We ran GGA-PBEsol on MnF₃ (space group Pm3̄m, cubic) and found that its bulk modulus is 116 GPa.

We ran vdW-DF-cx on WCoCu (space group I4mm, tetragonal) and found that its cell volume per atom is 12.4 Å3/atom.

When SrHgAs (space group P-6m2) is calculated with vdW-DF (remark: without LO-TO splitting), the highest phonon wavenumber at q = 0 (without LO–TO splitting) is 141 1/cm.

When In₆BAs₇ (space group R3m, rhombohedral) is calculated with MACE-MPA-0 (machine-learned potential), the bulk modulus is 55 GPa.

When TaPt₂Al₃ (space group P4/mmm, tetragonal) is calculated with PET-OMat-S (machine-learned potential), the cell volume per atom is 15.4 Å3/atom.

When Mn3FeCo2Ni6 (space group Pmm2) (+1% biaxial strain in the (001) plane) is calculated with GGA-PBEsol, the unit-cell parameter a is 3.580 Å, the unit-cell edge length b is 4.952 Å, the c lattice constant is 7.367 Å, the theoretical density is 8.783 g/cm3, the mean nearest-neighbour distance is 2.424 Å and the shortest Co–neighbor distance in the first coordination shell is 2.373 Å.

We ran LDA on Sc₄BiS₃ (space group I4/mmm, tetragonal) (uniaxial [110] strain of +2%, laterally clamped) and found that its DOS within ~0.2 eV of E_F is 0.516 states/eV per atom.

We ran PET-OMat-S (machine-learned potential) on Co₆HfZrTiSi₆ (space group Fmm2, orthorhombic) and found that its formation energy per atom is -0.72 eV atom⁻¹.

We ran r2SCAN+D3(BJ) on C18H12N2S2 (space group P-1) (at 4 GPa) (remark: doubtful: the cell's symmetry or starting geometry may have kept it from a lower structure) and found that its volume change is -15.90 %.

When La2Co2Si (space group R-3m) is calculated with LDA, the formation energy per atom is -0.36 eV atom⁻¹.

When ZrCr₂AlC₂ (space group P6₃/mmc, hexagonal) is calculated with PET-OMat-S (machine-learned potential), the cell volume per atom is 12.1 Å3/atom.

When PbZrSe₃ (space group Pm3̄m, cubic) is calculated with SCAN+rVV10, the formation energy per atom is -0.78 eV atom⁻¹.

When Ba₆SbP₅ (space group P31m, trigonal) is calculated with GGA-PBEsol, the effective mass of electrons is 0.34 m0.

We ran LDA on CoAg₂Cu₂ (space group I4/mmm, tetragonal) (biaxial ε_∥ = +2%, (001) plane) and found that its net spin moment is 0.26 μB per atom.

When Ag (space group Im3̄m, cubic) (uniaxially strained by +2.4% along [001]) is calculated with SCC-DFTB (tight binding), the cell volume per atom is 19.2 Å3/atom. In the lab, unstrained Ag (Fm-3m) shows a volume of 16.87 Å³/atom (diffraction).

We ran HSE06 on Cd₂Zr₃O₈ (space group C2/m, monoclinic) (biaxial ε_∥ = +0.5%, (010) plane) and found that its cell volume per atom is 14.3 Å3/atom.

We ran GGA-PBEsol on Rb₄F₃Br (space group Pmmm, orthorhombic) (fixed Cs₄F₃Br cell) (remark: doubtful) and found that its directional harmonic mean hole mass ⟨1/m_h*⟩⁻¹ is 1.916 m0.

When CoN (space group F-43m) is calculated with rSCAN, the DOS within ~0.2 eV of E_F is 0.724 states/eV per atom and the Fermi-surface average of v_F is 4.957 10⁵ m/s.

We ran r²SCAN on Ni12AlSi3 (space group P4/mmm) (+4.5% uniaxial strain along [001], other dimensions held) and found that its DOS within ~0.4 eV of E_F is 0.785 states/eV per atom, its total energy per atom referenced to zero strain is 20.46 meV per atom and its uniaxial normal stress (compression negative) is 13.40 GPa.

We ran r²SCAN on Sr2Cu2SiGe3 (space group Amm2) and found that its cell volume per atom is 20.3 Å3/atom.

When TaNb₂W₅ (space group Amm2, orthorhombic) is calculated with WC (remark: doubtful: it includes the strain energy of another functional's geometry), the formation energy per atom is -0.08 eV atom⁻¹.

When CdIn₈ (space group I4/mmm, tetragonal) is calculated with SevenNet-l3i5 (machine-learned potential), the cell volume per atom is 27.4 Å3/atom.

When Ir₃B₂ (space group Imma, orthorhombic) is calculated with GGA-PBEsol, the formation energy per atom is -0.20 eV atom⁻¹.

We ran r2SCANh on MgPb₂SSe₂ (space group Cmc2₁, orthorhombic) and found that its calculated E_gap is 1.77 eV.